Simulation summary

[PBEsol+SOC] tetragonal NiMnCoFe3 (P4mm): calculated band gap = 0.00 eV
[DFT-PBEsol] tetragonal potassium tetrafluoroaurate(III) (KAuF4) (P4/mmm): volume = 19.4 Å³ per atom [expt.: KAuF4 (I4/mcm): volume = 17.01 Å³/atom (diffraction)]